compound & space group & system & method & remark & result & measured \\
\hline
trigonal barium silicide & P-3m1 & biaxial ε$_{∥}$ = -0.75%, (11-20) plane & WC & - & density of states within about 0.2 eV of the Fermi energy 0.282 states/eV per atom; mean magnitude of the group velocity on the Fermi surface 6.115 10⁵ m/s & - \\
Mn$_{2}$Pd$_{5}$Cu & I4/mmm & - & GGA-PBEsol & - & density of states within about 0.2 eV of the Fermi energy 0.750 states/eV per atom; spin polarisation near the Fermi level 13.17 %; highest spin moment of any atom 3.792 μB & - \\
DyCu₂Si₂ & I4/mmm, tetragonal & under uniaxial strain of -1% in the [001] direction & GGA-PBEsol & - & density of states within about 0.2 eV of the Fermi energy 1.624 states/eV per atom; spin polarisation near the Fermi level -83.77 %; highest spin moment of any atom 4.652 μB; strain energy 0.960 meV atom⁻¹; uniaxial stress (tension positive) -1.656 GPa & unstrained DyCu2Si2 (I4/mmm): ordered moment 8.2 μB (for Dy, neutron powder diffraction) \\
Sc$_{3}$As$_{2}$Se & P-3m1 & - & WC & - & density of states within about 0.2 eV of the Fermi energy 0.297 states/eV per atom & - \\
TiPtGe$_{2}$ & Pmc2$_{1}$ & - & optB88-vdW & - & density of states within about 0.2 eV of the Fermi energy 0.599 states/eV per atom & - \\
TiRu$_{2}$MoN$_{4}$ & P-3m1 & lattice parameters set to CrRu$_{2}$MoN$_{4}$ values & r²SCAN & - & density of states within about 0.2 eV of the Fermi energy 0.739 states/eV per atom & - \\
InSbSTe$_{2}$ & Imm2 & lattice parameters set to BiSbSTe$_{2}$ values & r²SCAN & - & density of states within about 0.2 eV of the Fermi energy 0.449 states/eV per atom & - \\
LiRhCo$_{2}$C & P4/mmm & - & DFT-LDA & - & density of states within about 0.2 eV of the Fermi energy 0.967 states/eV per atom; spin polarisation near the Fermi level -71.28 %; highest spin moment of any atom 0.845 μB & - \\
Cu$_{2}$Co$_{3}$PtAl$_{2}$ & Pmmm & lattice parameters set to Ir$_{2}$Co$_{3}$PtAl$_{2}$ values & HISS & - & density of states within about 0.2 eV of the Fermi energy 0.318 states/eV per atom; spin polarisation near the Fermi level -19.96 %; highest spin moment of any atom 1.958 μB & - \\
Sc$_{3}$Cu$_{2}$Cd & P4/mmm & - & WC & - & density of states within about 0.2 eV of the Fermi energy 0.753 states/eV per atom & - \\
ZrAuAl & Imma & - & DFT-LDA & doubtful: the average over energy may be far from the value at the Fermi level itself, and can even change the other way & density of states within about 0.2 eV of the Fermi energy 1.145 states/eV per atom & - \\
Fe$_{3}$Co$_{4}$Pt$_{3}$ & P3m1 & - & HSEsol & - & density of states within about 0.2 eV of the Fermi energy 0.357 states/eV per atom; spin polarisation near the Fermi level -26.99 %; highest spin moment of any atom 3.212 μB & - \\